formula	symmetry	case	functional	remark	result	measured
TiNbN2	P4/mmm	+1.6% uniaxial strain along [001], other dimensions held	SCAN	doubtful: the k-mesh, or the interpolation on it, may be too coarse	density of states within about 0.2 eV of the Fermi level 0.473 states/eV per atom; mean Fermi velocity 7.544 10⁵ m/s	-
Ge1 Si2 Ti2 Zr1	Cmmm	at 10 GPa	DFT (PBEsol)	-	density of states within about 0.2 eV of the Fermi level 0.498 states/eV per atom	-
Ag1 In1	P3m1	+2.4% biaxial strain in the (0001) plane, other dimensions held	DFT-LDA	doubtful: the k-mesh, or the interpolation on it, may be too coarse	density of states within about 0.2 eV of the Fermi level 0.358 states/eV per atom	-
CsCl-type HfRu	-	-	DFT (PBEsol)	-	density of states within about 0.2 eV of the Fermi level 0.234 states/eV per atom; mean Fermi velocity 7.144 10⁵ m/s; shear modulus (Hill average) 104.7 GPa; Young's modulus (Hill average) 270.2 GPa; elastic constant C11 400.3 GPa; elastic constant C12 121.9 GPa	-
Fe2 La1	Fd-3m	no spin	DFT-LDA	-	density of states within about 0.2 eV of the Fermi level 2.604 states/eV per atom	-
ordered Hf0.4Zr0.6N	I4/mmm	-	DFT-LDA	doubtful	density of states within about 0.2 eV of the Fermi level 0.300 states/eV per atom	-
C7 Sn1	P3m1	-	GFN1-xTB (tight binding)	-	density of states within about 0.2 eV of the Fermi level 0.282 states/eV per atom	-
Pt1 Ru2	Immm	-	DFT (PBEsol)	-	density of states within about 0.2 eV of the Fermi level 0.819 states/eV per atom; mean Fermi velocity 4.846 10⁵ m/s	-
NiAs-type TiS	-	-0.5% uniaxial strain along [0001]	DFT (PBEsol)	-	density of states within about 0.2 eV of the Fermi level 0.625 states/eV per atom; mean Fermi velocity 2.731 10⁵ m/s	-
O2 Sb1	Fm-3m	-	MS2	-	density of states within about 0.2 eV of the Fermi level 0.463 states/eV per atom; mean Fermi velocity 3.909 10⁵ m/s	-
Hf1 Nb1 Se4	-	2D sheet	DFT (PBEsol)	doubtful	density of states within about 0.2 eV of the Fermi level 0.428 states/eV per atom	-
Mo1 S4 Zr1	P2/m	at 4 GPa	GFN1-xTB (tight binding)	doubtful: it relaxed to a cell whose proportions differ from the given one's by over 8%	density of states within about 0.2 eV of the Fermi level 1.007 states/eV per atom	-
Ba2 O6 Ru1 Sn1	P4/mmm	+2% uniaxial strain along [100], other dimensions held	DFT (PBE)	-	density of states within about 0.2 eV of the Fermi level 0.321 states/eV per atom; spin polarisation near the Fermi level -59.37 %; largest spin moment on one atom 1.516 μB; energy relative to the unstrained cell 4.022 meV/atom; uniaxial stress, positive in tension 4.734 GPa	-
Nb1 Rh4 Ti1	F-43m	-	DFT-LDA	-	density of states within about 0.2 eV of the Fermi level 1.435 states/eV per atom	-
Ga2 In1 N2 Sb1	P3m1	-	DFT (PBE)	-	density of states within about 0.2 eV of the Fermi level 0.239 states/eV per atom	-
isoferroplatinum (Pt3Fe)	-	-	revPBE	not the ground state	density of states within about 0.2 eV of the Fermi level 0.989 states/eV per atom; mean Fermi velocity 3.216 10⁵ m/s; spin polarisation near the Fermi level -31.11 %; largest spin moment on one atom 3.325 μB	ordered moment = 3.3 μB (Cu3Au type, for Fe, atomically ordered, neutron diffraction)
ZrNi2	Fd-3m	-	DFT-LDA	-	density of states within about 0.2 eV of the Fermi level 1.020 states/eV per atom	-
Al3 Cu1 Pt1	P3m1	-	r2SCAN meta-GGA	-	density of states within about 0.2 eV of the Fermi level 0.181 states/eV per atom	-
Mo2 W1	Fmmm	-	AM05	-	density of states within about 0.2 eV of the Fermi level 0.532 states/eV per atom; mean Fermi velocity 7.822 10⁵ m/s	-
fcc Ir	Fm-3m	-	r²SCAN+rVV10	-	density of states within about 0.2 eV of the Fermi level 0.900 states/eV per atom; mean Fermi velocity 7.968 10⁵ m/s; Drude plasma energy (mean over directions) 10.74 eV; resistivity times mean free path, ρλ (mean over directions) 3.735 10⁻¹⁶ Ω m²	Ir (Fm-3m): product of resistivity and mean free path = 3.8 10⁻¹⁶ Ω m² (film, 295 K, by Fuchs' model, Fuchs-Sondheimer fit of resistivity against thickness)
Mn3 N1 Rh1	Pm-3m	+1.2% biaxial strain in the (001) plane	DFT (PBEsol)	doubtful	density of states within about 0.2 eV of the Fermi level 1.311 states/eV per atom; energy relative to the unstrained cell 5.925 meV/atom; mean in-plane stress, positive in tension 7.849 GPa	-
O6 Sn1 Sr2 Ta1	P4/mmm	at 5 GPa	DFT (PBEsol)	-	density of states within about 0.2 eV of the Fermi level 0.391 states/eV per atom	-
C1 Si7	P-43m	+1.6% biaxial strain in the (111) plane	DFT (PBEsol)	-	density of states within about 0.2 eV of the Fermi level 0.065 states/eV per atom; energy relative to the unstrained cell 6.759 meV/atom; mean in-plane stress, positive in tension 3.841 GPa	-
gamma-TiCu	P4/nmm	-	AM05	-	density of states within about 0.2 eV of the Fermi level 0.594 states/eV per atom; mean Fermi velocity 3.998 10⁵ m/s; energy relative to the P-6m2 structure -254.1 meV/atom	-